Simulation summary

formula & space group & case & lab value & theory & remark & atomic volume [Å^3/atom] \\
\hline
FeSi-type ruthenium monosilicide & - & -2% biaxial strain in the (111) plane & - & PBEsol & - & 13 \\
NiCuSb$_2$ & P-3m1, no. 164 & - & volume 18.26 Å³/atom (diffraction) & vdW-DF3-opt2 & - & 18 \\
fluorine (F) & R-3m, no. 166 & at 2 GPa & - & vdW-DF-cx & - & 13 \\
GaBNAs & P-6m2, no. 187 & at 0.5 GPa & - & r²SCAN+D3(BJ) & - & 16 \\
Mo$_2$HfSi$_2$C$_5$ & R3m, no. 160 & - & - & PBEsol & - & 12 \\
MoGdN$_3$ & Cmcm, no. 63 & - & - & r2SCAN & - & 14 \\
Ca2ThTeS3 & Amm2 & - & - & r2SCAN & - & 29 \\
BaCsBr$_3$ & I4/mcm, no. 140 & - & - & LDA & - & 41 \\
AuAgRh$_4$La$_4$ & C2/m, no. 12 & - & - & r2SCAN & - & 23 \\
BaLaAgS3 & Cmcm & +3% uniaxial strain along [001] & - & vdW-DF-C09 & - & 26 \\
Li3NbS3Te & R3m & +2% biaxial strain in the (0001) plane & - & PBEsol & - & 29 \\
CaMgS$_2$ & R-3m, no. 166 & - & - & r²SCAN+SOC & - & 20 \\
BiSnCu & F-43m, no. 216 & - & - & HSE12 & - & 24 \\
BaCa$_2$PBi & P4mm, no. 99 & - & - & PET-MAD-S 1.6 (machine-learned potential) & - & 39 \\
VZnCuO$_4$ & Cmcm, no. 63 & - & - & PBEsol & - & 11 \\
β-Sn & I41/amd & +1.2% biaxial strain in the (100) plane & unstrained Sn (I41/amd): volume 27.06 Å³/atom (298 K, diffraction) & PBEsol & - & 27 \\
TiZrCl$_5$F & I4mm, no. 107 & - & - & r2SCAN & not the ground state & 28 \\
CdPb$_4$STe$_4$ & R-3m, no. 166 & at 2 GPa & - & CHGNet 0.3.0 (machine-learned potential) & - & 31 \\
K$_4$CsH$_5$ & C2/m, no. 12 & -1.5% biaxial strain in the (001) plane & - & PBEsol & - & 23 \\
In$_3$CdBa & I4mm, no. 107 & - & - & MS-B86bl & - & 30 \\
MgNa$_2$GeTe$_4$ & I-42m, no. 121 & - & - & r2SCAN & - & 30 \\
Sn$_2$CuNiCo & P3m1, no. 156 & - & - & PBEsol & - & 15 \\
Ge$_3$S$_5$Se & Cm, no. 8 & - & - & HSE06+D3(BJ) & - & 19 \\
SnPt$_4$Ti$_4$Si$_3$ & I-42m, no. 121 & - & - & PBEsol & - & 17 \\
SrLi2O2 & I41/amd & - & - & LDA+U & - & 13 \\
Ag2Te & P63/mmc & - & Ag2Te (P21/c): volume 22.56 Å³/atom (297 K, diffraction) & PET-OMat-S (machine-learned potential) & - & 23 \\
Sn7Si & R3m & +1.5% biaxial strain in the (11-20) plane & - & HSE06 & - & 34 \\
Sn2AsI & R-3m & - & - & OFR2 & - & 30 \\
In$_2$AuSc$_3$ & P4/mmm, no. 123 & - & - & PBEsol & - & 21 \\
Al$_2$LaCaSi$_2$ & P-3m1, no. 164 & - & - & WC & - & 22 \\
GaNaS$_2$ & P-3m1, no. 164 & - & - & r2SCAN & - & 18 \\
AlPSnS & P3m1, no. 156 & - & - & LDA & - & 23 \\